Within DFT (r2SCAN), the scandium silicide Sc5Si3 (space group #193) is found to have an E_f of -0.8 eV/atom. In experiments on it, the formation enthalpy is -719.1 kJ/mol, or -0.9316 eV/atom (solute-solvent drop calorimetry at 1473 K).